{"compound": "Si2GeO6", "space_group": "C2", "system": "-0.8% (010) biaxial strain", "method": "rigid-ion Morse (force field)", "energy relative to the unstrained structure [meV atom⁻¹]": 0.483, "average of the two in-plane principal stresses (tension taken as positive) [GPa]": -0.700}
{"compound": "cubic SrTiO3", "space_group": "Pm-3m", "system": "-1% uniaxial strain along [001]", "method": "B3LYP", "calculated E_g [eV]": 3.53, "measured": "unstrained SrTiO3 (perovskite, Pm-3m): band gap 3.3 eV"}
{"compound": "Al5Cu3", "space_group": "Pmm2", "system": "-0.75% axial strain in the [001] direction", "method": "EAM (force field)", "energy relative to the unstrained structure [meV atom⁻¹]": 0.407, "σ_uniaxial (tensile > 0) [GPa]": -1.239}
{"compound": "hcp Ir", "space_group": "P63/mmc", "system": "-2% biaxial strain in the (0001) plane", "method": "MEAM (force field)", "average volume per atom [A^3/atom]": 13.7, "measured": "unstrained Ir (Fm-3m): volume 14.15 Å³/atom (diffraction)"}
{"compound": "Sn2SSe", "system": "2D sheet", "method": "PBE", "a [Å]": 4.240, "average nearest-neighbor distance [Å]": 2.647, "thickness excluding van der Waals radii [Å]": 2.755, "distance from sulfur to the closest atom in its first coordination shell [Å]": 2.588, "longest S–neighbour distance in the first coordination sphere [Å]": 2.588}
{"compound": "GaAl6As5Sb2", "space_group": "R3m", "system": "-0.8% biaxial strain in the (0001) plane", "method": "PBEsol", "a [Å]": 4.081, "unit-cell edge length c [Å]": 70.91, "density [g/cm³]": 4.139, "average nearest-neighbor distance [Å]": 2.482, "distance from aluminum to the closest atom in its first coordination shell [Å]": 2.459, "longest Al–neighbour distance in the first coordination sphere [Å]": 2.654}
{"compound": "SnSi7", "space_group": "R3m", "system": "-1% (0001) biaxial strain", "method": "LAK", "calculated E_g [eV]": 0.29}
{"compound": "ScNbO4 (scandium niobate)", "space_group": "P-4m2", "method": "PBE", "remark": "doubtful", "m_e* [m_e]": 0.64}
{"compound": "Al2In3P5", "space_group": "I-4m2", "method": "PBEsol", "a [Å]": 4.039, "unit-cell edge length c [Å]": 28.56, "density [g/cm³]": 3.945, "average nearest-neighbor distance [Å]": 2.459, "distance from phosphorus to the closest atom in its first coordination shell [Å]": 2.391, "longest P–neighbour distance in the first coordination sphere [Å]": 2.533}
{"compound": "GaInCu2O4", "space_group": "P-3m1", "system": "[1-100]–[0001] shear strain: +1.12%", "method": "r2SCAN", "calculated lowest direct bandgap [eV]": 1.462}
{"compound": "w-boron arsenide", "system": "+1.2% (0001) biaxial strain", "method": "PBE", "energy relative to the unstrained structure [meV atom⁻¹]": 4.369, "average of the two in-plane principal stresses (tension taken as positive) [GPa]": 4.065}
{"compound": "GaBiO4", "space_group": "P3121", "system": "+3% biaxial strain in the (0001) plane, other dimensions held", "method": "SevenNet-l3i5+D3(BJ) (machine-learned potential)", "energy relative to the unstrained structure [meV atom⁻¹]": 2.586, "average of the two in-plane principal stresses (tension taken as positive) [GPa]": 0.848}